r2SCAN run on orthorhombic Mn₂N [Pnnm], biaxial ε_∥ = +1%, (001) plane finished: calculated band gap = 0.00 eV
r2SCAN run on trigonal KAg₃HgC₆N₆ [P312] (remark: doubtful: it relaxed to a cell whose proportions differ from the given one's by over 8%) finished: calculated band gap = 2.59 eV
HSE06 run on tetragonal LaSb [P4/mmm] finished: calculated band gap = 0.00 eV; vs experimental value: LaSb (NaCl type, Fm-3m): band gap = 0 eV (a metal, no gap)
DD-RSH-CAM run on tetragonal CTe₂ [P4₂/mnm] finished: calculated band gap = 1.53 eV
HSE06 run on monoclinic CePd₂Al₃In₅ [Cm], biaxial ε_∥ = -3%, (100) plane finished: calculated band gap = 0.00 eV
HSE06 run on rhombohedral Zn₃V₂O₈ [R3̄m] finished: calculated band gap = 4.52 eV; vs experimental value: Zn3V2O8 (Cmce): band gap = 2.96 eV (powder, UV-vis absorption edge with integrating sphere)
PBEsol run on rhombohedral Sn₃Si₂ [R3m], +1.6% uniaxial deformation along [112̄0] finished: calculated band gap = 0.00 eV
r2SCAN run on monoclinic CoPdNi₄ [C2/m] finished: calculated band gap = 0.00 eV
HSEsol run on tetragonal AgAlSe₂ [P4̄m2] finished: calculated band gap = 1.71 eV; vs experimental value: AgAlSe2 (chalcopyrite, I-42d): band gap = 2.55 eV
M05-2X run on Ac2CrAlO6 [P4/mmm] (remark: not the ground state) finished: calculated band gap = 8.42 eV
HSE06 run on delafossite CuInO2 [R-3m], -0.5% uniaxial strain along [1-100] finished: calculated band gap = 1.69 eV
HSE06+D3 run on monoclinic Mo₃S₄Se₂ [Cm] finished: calculated band gap = 1.50 eV
PBEsol run on rhombohedral Zr₃TaMn₈ [R3m], treated as non-magnetic finished: calculated band gap = 0.00 eV
HSE06 run on trigonal Cr₄Co₂CAs [P3̄m1], with the lattice vectors of Cr₄Zn₂CAs finished: calculated band gap = 0.00 eV
SCAN run on orthorhombic PdSiTe [Pca2₁] finished: calculated band gap = 0.00 eV
HSE06 run on RbAg2AuS2 [C2/m], C2/m order with 67% unlike pairs finished: calculated band gap = 2.78 eV